Relaxed structures from a DFT study of Br on Se's site in PbSe (Fm-3m)

They can include metastable forms and reference structures, such as a clean host or a free molecule. Learned potentials proposed many of the starting structures, and made any amorphous part.

A periodic cell (BrPb27Se26, charge +1), relaxed in r2SCAN+rVV10:
54
Lattice="9.2109 0 -9.2109 0 9.2109 -9.2109 9.2109 9.2109 0" pbc="T T T"
Se 9.221 9.219 -15.359
Br 12.286 12.277 -15.351
Pb 18.398 15.374 -15.363
Pb 15.369 18.392 -15.35
Se 15.351 15.341 -15.343
Se 9.23 6.14 -12.293
Pb 6.157 6.153 -12.268
Pb 12.29 6.169 -12.26
Se 6.148 9.222 -12.277
Pb 9.207 9.202 -12.287
Se 12.293 9.225 -12.286
Se 9.234 12.286 -12.295
Se 15.354 12.284 -12.283
Pb 18.401 12.282 -12.266
Se 12.295 15.344 -12.286
Pb 12.286 18.395 -12.268
Pb 6.175 12.279 -12.245
Pb 12.289 12.282 -12.129
Se 9.218 3.07 -9.209
Se 6.135 6.136 -9.196
Se 12.279 6.131 -9.203
Pb 9.199 6.151 -9.228
Pb 15.353 6.15 -9.217
Se 3.067 9.221 -9.206
Pb 6.143 9.203 -9.216
Se 9.213 9.22 -9.215
Pb 12.277 9.186 -9.232
Se 15.343 9.219 -9.199
Se 6.13 12.282 -9.192
Pb 9.178 12.281 -9.246
Se 12.279 12.281 -9.192
Pb 15.37 12.283 -9.233
Se 9.214 15.343 -9.212
Pb 12.277 15.377 -9.235
Pb 9.054 3.066 -6.15
Pb 9.189 9.184 -6.153
Se 6.121 3.072 -6.133
Se 3.078 6.121 -6.138
Se 9.223 6.13 -6.145
Pb 6.164 6.167 -6.138
Pb 12.279 6.295 -6.144
Pb 3.067 9.048 -6.148
Se 6.138 9.224 -6.133
Se 12.286 9.224 -6.138
Pb 6.298 12.281 -6.132
Se 9.233 12.282 -6.147
Pb 12.279 12.279 -6.144
Se 3.084 3.073 -3.091
Se 6.149 6.133 -3.067
Pb 9.211 6.149 -3.073
Pb 6.152 9.201 -3.062
Se 9.229 9.223 -3.083
Pb 3.063 3.07 -0.158
Pb 9.198 9.203 -0.018

A periodic cell (BrPb64Se63, charge +1), relaxed in r2SCAN+rVV10:
128
Lattice="-12.2813 0 12.2813 0 12.2813 12.2813 -12.2813 12.2813 0" pbc="T T T"
Pb -6.149 3.071 3.078
Se -3.075 3.071 3.072
Pb -0.151 3.071 3.067
Se -6.142 6.136 3.075
Se -9.21 9.204 3.072
Pb -9.21 12.13 3.072
Se -12.277 12.285 3.071
Pb -9.204 3.071 6.133
Se -6.141 3.071 6.14
Pb -12.28 6.146 6.145
Se -9.207 6.137 6.14
Pb -6.132 6.146 6.15
Se -3.066 6.14 6.141
Se -12.276 9.212 6.139
Se -6.139 9.212 6.143
Pb -18.413 12.278 6.15
Se -15.348 12.283 6.141
Pb -12.279 12.281 6.143
Se -9.207 12.285 6.14
Pb -6.135 12.281 6.147
Se -12.274 15.352 6.138
Pb -15.347 9.212 6.15
Pb -9.207 9.205 6.161
Pb -3.066 9.212 6.15
Pb -15.352 15.352 6.161
Pb -9.204 15.352 6.297
Se -9.21 3.071 9.206
Pb -15.35 6.149 9.213
Se -12.278 6.14 9.212
Se -6.14 6.14 9.215
Pb -3.068 6.149 9.213
Pb -9.209 6.16 9.207
Pb -18.413 9.212 9.216
Se -15.35 9.211 9.213
Pb -12.287 9.212 9.21
Se -9.21 9.211 9.213
Pb -6.131 9.212 9.216
Se -3.069 9.212 9.213
Pb -0.006 9.211 9.21
Se -18.422 12.283 9.215
Pb -15.35 12.274 9.213
Se -12.278 12.283 9.211
Pb -9.209 12.263 9.219
Se -6.14 12.283 9.215
Pb -3.069 12.274 9.213
Pb -18.402 15.352 9.211
Se -15.35 15.352 9.213
Pb -12.298 15.352 9.216
Se -9.209 15.352 9.22
Se -12.278 18.421 9.211
Pb -9.214 3.071 12.13
Se -12.279 3.071 12.284
Pb -18.418 6.146 12.282
Se -15.351 6.14 12.284
Pb -12.283 6.143 12.28
Se -9.211 6.138 12.286
Se -18.423 9.212 12.287
Pb -15.352 9.212 12.276
Se -12.28 9.211 12.283
Pb -9.211 9.218 12.264
Se -6.142 9.211 12.287
Pb -3.071 9.211 12.276
Se -21.492 12.285 12.286
Pb -18.42 12.28 12.284
Se -15.351 12.283 12.284
Pb -12.285 12.278 12.277
Se -9.211 12.287 12.287
Pb -6.137 12.277 12.282
Se -3.07 12.283 12.284
Pb -0.002 12.28 12.279
Se -18.424 15.352 12.289
Pb -15.348 15.352 12.265
Se -12.276 15.352 12.287
Pb -9.213 15.352 12.293
Se -6.147 15.352 12.293
Pb -18.42 18.424 12.285
Se -15.351 18.421 12.285
Pb -12.285 18.427 12.277
Se -9.21 18.418 12.287
Se -12.28 21.493 12.283
Pb -12.27 15.352 15.35
Se -12.277 6.138 15.352
Pb -15.356 6.16 15.354
Pb -9.21 6.293 15.353
Pb -18.402 9.205 15.356
Se -15.35 9.211 15.353
Pb -12.299 9.218 15.352
Se -9.21 9.218 15.353
Se -18.423 12.285 15.356
Pb -15.344 12.263 15.354
Se -12.276 12.287 15.352
Pb -9.209 12.29 15.354
Se -6.142 12.287 15.356
Br -21.491 15.352 15.354
Pb -18.267 15.352 15.359
Se -15.343 15.352 15.354
Se -9.21 15.352 15.354
Se -18.422 18.419 15.356
Pb -15.344 18.441 15.354
Se -12.275 18.418 15.352
Pb -9.209 18.414 15.354
Pb -18.402 21.499 15.356
Se -15.35 21.493 15.353
Pb -12.299 21.486 15.352
Pb -15.356 24.544 15.354
Se -12.276 9.212 18.421
Se -15.348 12.283 18.422
Pb -12.281 12.278 18.426
Se -9.207 12.287 18.421
Se -18.419 15.352 18.425
Pb -15.338 15.352 18.442
Se -12.27 15.352 18.416
Pb -24.56 18.424 18.424
Se -21.488 18.419 18.422
Pb -18.415 18.425 18.429
Se -15.348 18.421 18.423
Pb -21.488 21.499 18.442
Se -18.42 21.493 18.424
Se -12.278 12.283 21.493
Pb -18.402 15.352 21.506
Se -15.35 15.352 21.494
Pb -12.298 15.352 21.484
Pb -21.49 18.441 21.5
Se -18.421 18.421 21.496
Se -21.491 21.493 21.494
Pb -21.491 24.544 21.488
Pb -15.36 15.352 24.546
Pb -21.493 21.486 24.545

A periodic cell (BrPb27Se26, charge +1), relaxed in HSE06:
54
Lattice="9.2109 0 -9.2109 0 9.2109 -9.2109 9.2109 9.2109 0" pbc="T T T"
Se 9.221 9.219 -15.359
Br 12.286 12.277 -15.351
Pb 18.398 15.374 -15.363
Pb 15.369 18.392 -15.35
Se 15.351 15.341 -15.343
Se 9.23 6.14 -12.293
Pb 6.157 6.153 -12.268
Pb 12.29 6.169 -12.26
Se 6.148 9.222 -12.277
Pb 9.207 9.202 -12.287
Se 12.293 9.225 -12.286
Se 9.234 12.286 -12.295
Se 15.354 12.284 -12.283
Pb 18.401 12.282 -12.266
Se 12.295 15.344 -12.286
Pb 12.286 18.395 -12.268
Pb 6.175 12.279 -12.245
Pb 12.289 12.282 -12.129
Se 9.218 3.07 -9.209
Se 6.135 6.136 -9.196
Se 12.279 6.131 -9.203
Pb 9.199 6.151 -9.228
Pb 15.353 6.15 -9.217
Se 3.067 9.221 -9.206
Pb 6.143 9.203 -9.216
Se 9.213 9.22 -9.215
Pb 12.277 9.186 -9.232
Se 15.343 9.219 -9.199
Se 6.13 12.282 -9.192
Pb 9.178 12.281 -9.246
Se 12.279 12.281 -9.192
Pb 15.37 12.283 -9.233
Se 9.214 15.343 -9.212
Pb 12.277 15.377 -9.235
Pb 9.054 3.066 -6.15
Pb 9.189 9.184 -6.153
Se 6.121 3.072 -6.133
Se 3.078 6.121 -6.138
Se 9.223 6.13 -6.145
Pb 6.164 6.167 -6.138
Pb 12.279 6.295 -6.144
Pb 3.067 9.048 -6.148
Se 6.138 9.224 -6.133
Se 12.286 9.224 -6.138
Pb 6.298 12.281 -6.132
Se 9.233 12.282 -6.147
Pb 12.279 12.279 -6.144
Se 3.084 3.073 -3.091
Se 6.149 6.133 -3.067
Pb 9.211 6.149 -3.073
Pb 6.152 9.201 -3.062
Se 9.229 9.223 -3.083
Pb 3.063 3.07 -0.158
Pb 9.198 9.203 -0.018

A periodic cell (BrPb27Se26, net moment 1 μB), relaxed in HSE06:
54
Lattice="9.2109 0 -9.2109 0 9.2109 -9.2109 9.2109 9.2109 0" pbc="T T T"
Pb 6.163 9.195 -15.352
Se 9.221 9.208 -15.362
Br 12.284 12.279 -15.351
Pb 18.399 15.369 -15.365
Se 15.354 15.355 -15.337
Pb 9.204 3.069 -12.273
Se 9.229 6.144 -12.292
Pb 6.159 6.151 -12.267
Pb 12.289 6.162 -12.262
Pb 3.074 9.195 -12.262
Se 6.153 9.216 -12.273
Pb 9.214 9.209 -12.285
Se 12.298 9.214 -12.29
Se 9.234 12.284 -12.301
Se 15.366 12.289 -12.271
Se 12.3 15.356 -12.283
Pb 6.179 12.285 -12.247
Pb 12.305 12.285 -12.117
Pb 9.172 12.278 -9.254
Pb 6.153 3.07 -9.22
Se 9.208 3.065 -9.217
Se 6.135 6.143 -9.196
Pb 9.195 6.145 -9.231
Se 12.279 6.138 -9.202
Se 3.063 9.209 -9.204
Pb 6.141 9.209 -9.211
Se 9.208 9.205 -9.217
Pb 12.272 9.189 -9.242
Se 15.341 9.21 -9.2
Se 6.124 12.283 -9.192
Se 12.276 12.279 -9.196
Se 9.211 15.347 -9.215
Pb 12.273 15.369 -9.236
Pb 9.044 3.064 -6.169
Pb 9.182 9.188 -6.155
Pb 3.072 3.073 -6.141
Se 6.13 3.073 -6.128
Se 3.077 6.138 -6.138
Se 9.224 6.138 -6.147
Pb 6.162 6.162 -6.137
Pb 12.284 6.301 -6.141
Pb 3.065 9.044 -6.148
Se 6.135 9.214 -6.128
Se 12.283 9.213 -6.142
Pb 6.307 12.286 -6.118
Se 9.229 12.28 -6.15
Se 3.088 3.074 -3.083
Se 6.156 6.149 -3.059
Pb 9.212 6.144 -3.075
Pb 6.155 9.207 -3.06
Se 9.226 9.21 -3.085
Pb 3.045 3.065 -0.169
Pb 6.14 6.145 -0.003
Pb 9.191 9.202 -0.024

A periodic cell (BrPb27Se26, charge +1), relaxed in DD-RSH-CAM:
54
Lattice="9.2109 0 -9.2109 0 9.2109 -9.2109 9.2109 9.2109 0" pbc="T T T"
Se 9.221 9.219 -15.359
Br 12.286 12.277 -15.351
Pb 18.398 15.374 -15.363
Pb 15.369 18.392 -15.35
Se 15.351 15.341 -15.343
Se 9.23 6.14 -12.293
Pb 6.157 6.153 -12.268
Pb 12.29 6.169 -12.26
Se 6.148 9.222 -12.277
Pb 9.207 9.202 -12.287
Se 12.293 9.225 -12.286
Se 9.234 12.286 -12.295
Se 15.354 12.284 -12.283
Pb 18.401 12.282 -12.266
Se 12.295 15.344 -12.286
Pb 12.286 18.395 -12.268
Pb 6.175 12.279 -12.245
Pb 12.289 12.282 -12.129
Se 9.218 3.07 -9.209
Se 6.135 6.136 -9.196
Se 12.279 6.131 -9.203
Pb 9.199 6.151 -9.228
Pb 15.353 6.15 -9.217
Se 3.067 9.221 -9.206
Pb 6.143 9.203 -9.216
Se 9.213 9.22 -9.215
Pb 12.277 9.186 -9.232
Se 15.343 9.219 -9.199
Se 6.13 12.282 -9.192
Pb 9.178 12.281 -9.246
Se 12.279 12.281 -9.192
Pb 15.37 12.283 -9.233
Se 9.214 15.343 -9.212
Pb 12.277 15.377 -9.235
Pb 9.054 3.066 -6.15
Pb 9.189 9.184 -6.153
Se 6.121 3.072 -6.133
Se 3.078 6.121 -6.138
Se 9.223 6.13 -6.145
Pb 6.164 6.167 -6.138
Pb 12.279 6.295 -6.144
Pb 3.067 9.048 -6.148
Se 6.138 9.224 -6.133
Se 12.286 9.224 -6.138
Pb 6.298 12.281 -6.132
Se 9.233 12.282 -6.147
Pb 12.279 12.279 -6.144
Se 3.084 3.073 -3.091
Se 6.149 6.133 -3.067
Pb 9.211 6.149 -3.073
Pb 6.152 9.201 -3.062
Se 9.229 9.223 -3.083
Pb 3.063 3.07 -0.158
Pb 9.198 9.203 -0.018

A periodic cell (BrPb27Se26, net moment 1 μB), relaxed in DD-RSH-CAM:
54
Lattice="9.2109 0 -9.2109 0 9.2109 -9.2109 9.2109 9.2109 0" pbc="T T T"
Se 9.218 9.208 -15.365
Pb 18.4 15.364 -15.363
Pb 6.155 9.195 -15.349
Br 12.285 12.28 -15.35
Se 15.351 15.356 -15.335
Se 9.233 6.145 -12.29
Pb 6.163 6.153 -12.263
Pb 12.293 6.163 -12.26
Pb 3.077 9.196 -12.269
Se 6.151 9.216 -12.275
Pb 9.21 9.209 -12.288
Se 12.295 9.216 -12.289
Se 9.238 12.283 -12.3
Se 15.363 12.29 -12.274
Pb 18.41 12.282 -12.275
Se 12.301 15.357 -12.284
Pb 6.178 12.28 -12.245
Pb 12.305 12.288 -12.133
Pb 6.152 3.072 -9.225
Se 9.209 3.063 -9.216
Se 6.136 6.144 -9.194
Pb 9.198 6.145 -9.229
Se 12.278 6.139 -9.2
Se 3.062 9.207 -9.207
Pb 6.139 9.211 -9.215
Se 9.209 9.209 -9.218
Pb 12.272 9.193 -9.234
Se 15.342 9.21 -9.199
Se 6.125 12.282 -9.188
Pb 9.174 12.28 -9.249
Se 12.274 12.28 -9.191
Se 9.211 15.349 -9.215
Pb 12.273 15.365 -9.235
Pb 9.061 3.065 -6.164
Pb 9.189 9.191 -6.156
Se 9.234 12.279 -6.151
Se 6.122 3.073 -6.128
Se 3.079 6.128 -6.135
Se 9.226 6.138 -6.149
Pb 6.165 6.163 -6.135
Pb 12.283 6.287 -6.141
Pb 3.064 9.057 -6.149
Se 6.136 9.215 -6.131
Se 12.283 9.218 -6.142
Pb 6.291 12.288 -6.118
Pb 12.28 12.28 -6.144
Se 3.086 3.074 -3.091
Se 6.153 6.144 -3.062
Pb 9.21 6.141 -3.077
Pb 6.154 9.204 -3.062
Se 9.228 9.211 -3.084
Pb 3.05 3.066 -0.153
Pb 6.139 6.142 -0.006
Pb 9.194 9.202 -0.022
